DFT results

Pb₃SSe₂ in P6₃/mmc by r²SCAN+rVV10 → formation energy -0.6 eV per atom
In₂O₆Te(110) in P4₂/mnm by r2SCAN meta-GGA → ionization potential 7.5 eV
Ge3Ir2Te3 in R-3 by r2SCAN meta-GGA → net magnetic moment 0.0 μB per atom
AlGaLu in P6̄m2, no spin by r2SCAN meta-GGA → formation energy -0.6 eV per atom
Cs₂Pt in P6₃/mmc by r²SCAN+rVV10 → volume 36 Å³ per atom
cubic RuTe₂, temperature: 300, grain: 50 by r2SCAN meta-GGA → lattice thermal conductivity in its best direction at 300 K by the Boltzmann equation in r2SCAN 17.00 W/(m K), mean lattice thermal conductivity with one isotope of each element at 300 K by the Boltzmann equation in r2SCAN 19.34 W/(m K), share of the heat-carrying phonons' scattering that is by four-phonon collisions at 300 K by the Boltzmann equation in r2SCAN 5.3 %, free path beyond which half of the heat is carried at 300 K by the Boltzmann equation in r2SCAN 58.9 nm, lattice thermal conductivity along a at 300 K by the Boltzmann equation in r2SCAN 17.00 W/(m K), lattice thermal conductivity along b at 300 K by the Boltzmann equation in r2SCAN 17.00 W/(m K)
CuC2H6SeCl in P21/c by HSE06+D3 → volume 12 Å³ per atom
HHfIr₃ in P4/mmm by r2SCAN meta-GGA → shear modulus 185 GPa, Young's modulus 459 GPa
BaBiBrO₂ in Pnma by r²SCAN+rVV10 → formation energy -2.2 eV per atom
Be2BN in R-3m, (11-23) surface by r2SCAN meta-GGA → work function 3.5 eV
GaSe in Pnnm by vdW-DF-cx → volume 22 Å³ per atom [observed: GaSe (P63/mmc): volume = 24.24 Å³/atom (diffraction)]
Cs₂PdSn₂Te₉Tl₂ in P4/mbm by r²SCAN+rVV10 → shear modulus 14 GPa, Young's modulus 35 GPa
Al₂GeMgSe₂ in I4̄m2 by HSE06 hybrid DFT → calculated least direct gap 1.56 eV, calculated band gap with spin-orbit coupling 1.45 eV
Re₈RuW in Amm2 by r2SCAN meta-GGA → density 20.04 g/cm³, cohesive energy 7.42 eV/atom, states at Fermi level 0.79 per eV per atom
Tm3Mg11 in Immm, (013) surface by r2SCAN meta-GGA → surface energy 0.9 J/m²
Bi₂Te₃ in R3̄m by HSE06+D3 → calculated least direct gap 0.63 eV, density 8.21 g/cm³, energy above competing phases -64 meV/atom [observed: smallest direct gap = 0.18 eV, density = 7.73 g/cm³ (298 K)]
F₂Pd in Pa3̄, temperature: 300 by r2SCAN meta-GGA (remark: without scattering by spins) → lattice thermal conductivity in its best direction at 300 K by the Boltzmann equation in r2SCAN 10.55 W/(m K), mean lattice thermal conductivity with one isotope of each element at 300 K by the Boltzmann equation in r2SCAN 10.78 W/(m K), lattice thermal conductivity along a at 300 K by the Boltzmann equation in r2SCAN 10.55 W/(m K), lattice thermal conductivity along b at 300 K by the Boltzmann equation in r2SCAN 10.55 W/(m K), lattice thermal conductivity along c at 300 K by the Boltzmann equation in r2SCAN 10.55 W/(m K)
AlIr₃Si₃(102) in P4₁2₁2 by r2SCAN meta-GGA (remark: perhaps lowered by a distortion) → surface energy 1.9 J/m²
HfW2O8 in P2 by r2SCAN meta-GGA → density 7.93 g/cm³, energy above competing phases 56 meV/atom, cohesive energy 6.76 eV/atom
AgAlBe₃O₅ in R3m by r2SCAN meta-GGA → formation energy -2.6 eV per atom
BTaW₂ in Cmcm by r2SCAN meta-GGA → formation energy -0.4 eV per atom
CsPZn in I4/mmm by HSE06 hybrid DFT → volume 43 Å³ per atom
Ga₄NbO₈ in C2/m by PBEsol+U, on the structure from r²SCAN, of the electrons alone, at long wavelengths → birefringence 0.221, refractive index 2.114
BHgS in R3̄m by r²SCAN+rVV10 → net magnetic moment 0.0 μB per atom